Formula & Space group & Case & Theory & Result & measured \\
\hline
Al₆As₃P₂Sb & Pmm2 & - & BEEF-vdW & computed widest gap near the Fermi level 1.076 eV; computed gap between filled and empty levels 1.076 eV & - \\
K2NiF4-type Ba₂O₄Zr & - & Ti_Zr defect, 1/5 substitution & DFT-HSE06 & computed widest gap near the Fermi level 4.219 eV; computed gap between filled and empty levels 4.219 eV & - \\
CN₂Zn & C2 & Ge_N defect, 1/16 substitution & DFT-HSE06 & computed widest gap near the Fermi level 1.578 eV; computed gap between filled and empty levels 1.307 eV; net spin moment of the cell 1 μB; largest spin moment on one atom 0.119 μB & undoped CN2Zn (I-42d): band gap 4.32 eV (indirect gap) \\
monoclinic wolframite NbO₄Sc & - & Mn_Sc defect, 1/4 substitution & DD-r2SCANH & computed widest gap near the Fermi level 2.991 eV; computed gap between filled and empty levels 2.991 eV; net spin moment of the cell 4 μB; largest spin moment on one atom 3.553 μB & undoped NbO4Sc (monoclinic wolframite-type, P2/c): band gap 4.8 eV (powder, UV-vis diffuse reflectance) \\
CrPS₄ & C2/m & As_P defect, 1/6 substitution & DFT-HSE06 & computed widest gap near the Fermi level 2.009 eV; computed gap between filled and empty levels 2.009 eV; net spin moment of the cell 18 μB; largest spin moment on one atom 3.014 μB & undoped CrPS4 (C2/m): optical gap 1.4 eV (optical absorption edge) \\
cubic double perovskite AlNbO₆Sr₂ & - & - & r2SCAN-L & computed widest gap near the Fermi level 3.197 eV; computed gap between filled and empty levels 3.197 eV & - \\
cubic double perovskite AlO₆Sr₂Ta & - & In_Sr defect, x_In = 12.5% & DFT-HSE06 & computed widest gap near the Fermi level 2.266 eV; computed gap between filled and empty levels 1.165 eV; net spin moment of the cell 1 μB; largest spin moment on one atom 0.491 μB & - \\
Ca₃O₁₇STe₃Zr₃ & P1 & - & SCAN & computed widest gap near the Fermi level 2.328 eV; computed gap between filled and empty levels 2.328 eV & - \\
Ca₃MgO₄ & P4/mmm & neutral V_Ca defect (site 2 of 2), 32-site supercell & TM & computed widest gap near the Fermi level 3.719 eV; computed gap between filled and empty levels 0.000 eV & - \\
Cu2HgSiS4 & Pmn21 & Sn substituting for Si, 1 in 4 & r2SCAN+D3(BJ) & computed widest gap near the Fermi level 0.595 eV; computed gap between filled and empty levels 0.595 eV & - \\
La₃NbO₇ & Cmcm & - & SOGGA & computed widest gap near the Fermi level 2.937 eV; computed gap between filled and empty levels 2.937 eV & La3NbO7 (phase not stated): band gap 3.9 eV (powder) \\
rhombohedral Ag3KRb2Sb2 & #166 & neutral Rb-on-K antisite, 32-site supercell & DFT-HSE06 & computed widest gap near the Fermi level 1.833 eV; computed gap between filled and empty levels 1.833 eV & - \\